Simulation summary

PET-MAD-S 1.6 (machine-learned potential) predicts that chalcopyrite-type zinc tin phosphide has an average volume per atom of 22.7 Å³/atom.
DFT-LDA predicts that NbMo3S8 in Pmm2 has an average volume per atom of 17.1 Å³/atom.
PET-OMAD-S (machine-learned potential) predicts that GeBi2Se2Te2 in Imm2 has an average volume per atom of 30.0 Å³/atom.
DFT (PBEsol) gives Ti3Ni5 in Im-3m an average volume per atom of 12.2 Å³/atom.
DFT (PBE) predicts that InGa2AlO6 in R3 has an average volume per atom of 10.4 Å³/atom.
DFT (PBEsol) predicts that Y5Ni2Bi in I4/mcm has an average volume per atom of 24.1 Å³/atom.
DFT (PBEsol) gives FeSi in Fm-3m (remark: not the ground state) an average volume per atom of 12.7 Å³/atom.
PET-OMAD-S+D3(BJ) (machine-learned potential) predicts that alpha-Zn3P2 in P42/nmc (+1% biaxial strain in the (100) plane) has an average volume per atom of 17.5 Å³/atom. Experimentally, unstrained Zn3P2 (P42/nmc) has a volume of 18.59 Å³/atom (diffraction).
optB88-vdW predicts that GaAlN2 in P3m1 has an average volume per atom of 11.2 Å³/atom.
WC predicts that cubic Laves phase HfZn2 has an average volume per atom of 15.7 Å³/atom. In experiments on it, the volume is 16.34 Å³/atom (diffraction).
MACE-MPA-0 (machine-learned potential) gives Ga5AsSb4 in I-4m2 (-1% biaxial strain in the (110) plane) an average volume per atom of 28.3 Å³/atom.
DFT (PBE) predicts that TiO2 in P3121 (at 5 GPa) has an average volume per atom of 14.5 Å³/atom. In the lab, TiO2 (P42/mnm) at ambient pressure shows a volume of 10.41 Å³/atom (diffraction).
SevenNet-l3i5 (machine-learned potential) predicts that Mn3ISn2N in R3m (remark: doubtful: it relaxed to a cell whose proportions differ from the given one's by over 8%) has an average volume per atom of 18.6 Å³/atom.
PBE+D3(BJ) predicts that ZrSSe in P21/m has an average volume per atom of 23.2 Å³/atom.
r2SCAN meta-GGA gives scandium tantalate in Cmc21 an average volume per atom of 12.7 Å³/atom.
AM05 gives SrSc2TiO6 in R32 an average volume per atom of 12.6 Å³/atom.
vdW-DF-cx predicts that BST50 in Pm has an average volume per atom of 12.4 Å³/atom.
PBEsol+D3(BJ) predicts that dhcp aluminum has an average volume per atom of 15.7 Å³/atom. As measured, Al (Fm-3m) has a volume of 16.41 Å³/atom (diffraction).
DFT (PBEsol) gives β-GaAlO3 (+1.5% biaxial strain in the (001) plane) an average volume per atom of 10.3 Å³/atom.
PET-OMAD-S (machine-learned potential) predicts that SnWS4 in Imma (+1.5% biaxial strain in the (001) plane) has an average volume per atom of 22.6 Å³/atom.
EAM (force field) predicts that AuAg3 in Cmmm (+1.5% uniaxial strain along [001]) has an average volume per atom of 16.9 Å³/atom.
DFT (PBE) gives CuPt-ordered InGaP2 in R3m (+1.5% biaxial strain in the (0001) plane) an average volume per atom of 24.2 Å³/atom.
DFT (PBEsol) predicts that Li4ReO4 in I4/m has an average volume per atom of 9.7 Å³/atom.
PET-MAD-S 1.6+D3(BJ) (machine-learned potential) gives Bi3InS3Se3 in R3m (-1% biaxial strain in the (001) plane) an average volume per atom of 26.1 Å³/atom.
MACE-MPA-0 (machine-learned potential) gives In2AlP2As in Imm2 an average volume per atom of 25.4 Å³/atom.
PET-OMat-S (machine-learned potential) predicts that BaCeO2F2 in R3m (+0.5% biaxial strain in the (10-10) plane) has an average volume per atom of 17.0 Å³/atom.
r2SCAN meta-GGA gives Sn2GeSi in P-4m2 an average volume per atom of 27.9 Å³/atom.
PET-MAD-S 1.6 (machine-learned potential) predicts that Fe2Co in R32 (-2.25% biaxial strain in the (0001) plane) has an average volume per atom of 9.5 Å³/atom.
DFT (PBEsol) predicts that NbAg2 in I4/mmm (at 9 GPa) has an average volume per atom of 15.9 Å³/atom.
rev-vdW-DF2 predicts that InBN2 in P3m1 has an average volume per atom of 10.5 Å³/atom.
r2SCAN meta-GGA gives 4H-elemental silver in P63/mmc an average volume per atom of 17.3 Å³/atom. In experiments on it, the volume is 18.04 Å³/atom (diffraction).
DFT (PBE) predicts that Nb4ZnPbC2 in P-6m2 has an average volume per atom of 15.6 Å³/atom.